Simulation summary

[OFR2] Pb3Au2Zn2P4 in P-3m1: average DOS within approximately ±0.4 eV of the Fermi level = 0.197 states/eV per atom
[HSE] SnGe₃Si₆ in #44: calculated energy band gap = 0.6 eV
[HSE] alpha-niobium dioxide, biaxially strained by -0.5% in the (001) plane: volume per atom = 12 Å³ per atom [observed: unstrained NbO2 (I41/a): volume 11.72 Å³/atom (diffraction)]
[DD-r2SCANH] C₁₆H₆S₆ in #15: calculated direct gap Eg,dir = 2.944 eV
[GGA-PBEsol] D019 Ni₃In, biaxially strained by +3% in the (0001) plane: out-of-plane strain normal to (0001) = -2.231 %
[DFT-LDA] ruthenium silicide Ru₁₁Si₅ in #221: magnetic moment = 0.0 μB/atom
[MACE-MPA-0 (machine-learned potential)] Mg2In2O5 in P63/mmc (remark: without LO-TO splitting): highest phonon wavenumber at q = 0 (without LO–TO splitting) = 645 1/cm
[MACE-MPA-0 (machine-learned potential)] intermetallic Ni₃Au in #221: polycrystalline longitudinal elastic wave velocity vl = 4.738 km/s, polycrystalline shear wave velocity = 2.490 km/s, Debye temperature from elastic wave velocities = 355.6 K
[r²SCAN] intermetallic WPt₂Co in #63: average DOS within approximately ±0.2 eV of the Fermi level = 0.905 states/eV per atom, spin polarization P close to the Fermi level = -15.99 %, maximum atom-resolved spin moment = 1.573 μB
[HSE] ZnIn₄P₄O in #160: calculated energy band gap = 0.6 eV
[GGA-PBEsol] intermetallic Ti₂Zn₃Rh₃ in #166: enthalpy of formation = -0.4 eV per atom
[r²SCAN] Sr2CdAl7 in P-4m2: volume per atom = 23 Å³ per atom
[r²SCAN] beryllium zinc sulfide BeZn₃S₄ in #215: volume per atom = 18 Å³ per atom
[PBEsol+DMFT] cobalt zinc gallium nitride Co₄ZnGaN₂ in #187: max. long-lived d moment (PM state) = 0.119 μB, highest instantaneous on-site magnetic moment of the d electrons = 1.451 μB, mass enhancement factor = 1.350
[HSE] intermetallic Hf₂NbMo₃ in #166: bulk modulus = 199 GPa
[r²SCAN] intermetallic Nb₈AlCr₃Mo₄ in #221: volume per atom = 16 Å³ per atom
[GGA-PBEsol] intermetallic Hf₃Mo₄ in #139: average DOS within approximately ±0.2 eV of the Fermi level = 1.264 states/eV per atom
[HSE06+D3] WSSe in #156, biaxially strained by +0.75% in the (0001) plane: calculated energy band gap = 1.0 eV [observed: WSSe (R3m): optical gap 1.77 eV (film, 1 layer, 295 K, micro-photoluminescence peak)]
[GW (G0W0@HSE06)] cesium rhodium chloride Cs₃RhCl₆ in #148: calculated energy band gap = 5.0 eV
[GGA-PBEsol] YSc₂Hf₃C₅N in #1: enthalpy of formation = -0.9 eV per atom
[rVV10] carbon diselenide in #136 (remark: doubtful): mh* (harmonic average over directions) = 0.960 m_0
[r2SCAN+rVV10] Ga3AlNP3 in Pmm2 (remark: doubtful: it includes the strain energy of another functional's geometry): enthalpy of formation = -0.5 eV per atom
[HSE] lithium magnesium yttrium sulfide Li₂MgY₃S₆ in #12, sheared by +2.25% between the [001] and [010] axes: average DOS within approximately ±0.4 eV of the Fermi level = 0.207 states/eV per atom
[GGA-PBEsol] SnGe₄C in #8: enthalpy of formation = 0.4 eV per atom
[r²SCAN] intermetallic NbPt₃ in #221, in the NbIr₃ lattice: mean nearest-neighbor separation = 2.757 angstrom, avg. NN distance at the Pt site (12 neighbors) = 2.757 angstrom
[LDA+U] barium aluminum hafnium oxide BaAl₂Hf₂O₈ in #147: calculated direct gap Eg,dir = 4.209 eV
[rev-vdW-DF2] VB2F8 in C2/m: volume per atom = 12 Å³ per atom
[MACE-MPA-0 (machine-learned potential)] Al₂Ga₄SbPAs₄ in #8: Debye temperature from elastic wave velocities = 310.4 K
[r²SCAN] Zr3PbC in Cmcm, -1.6% biaxial strain in the (010) plane: average DOS within approximately ±0.2 eV of the Fermi level = 0.440 states/eV per atom, E_strain = 5.265 meV atom⁻¹, average in-plane stress (σxx + σyy)/2 (tensile > 0) = -2.668 GPa
[GGA-PBEsol] intermetallic RuRhNi₃Al₅ in #99: volume per atom = 12 Å³ per atom
[rVV10] ZrNbSe₃Te in #6, biaxially strained by -1.5% in the (001) plane: average DOS within approximately ±0.4 eV of the Fermi level = 0.528 states/eV per atom, E_strain = 4.361 meV atom⁻¹, average in-plane stress (σxx + σyy)/2 (tensile > 0) = -1.911 GPa
[r²SCAN] CoAsO₄ in #10 (remark: doubtful: it includes the strain energy of another functional's geometry): enthalpy of formation = -1.3 eV per atom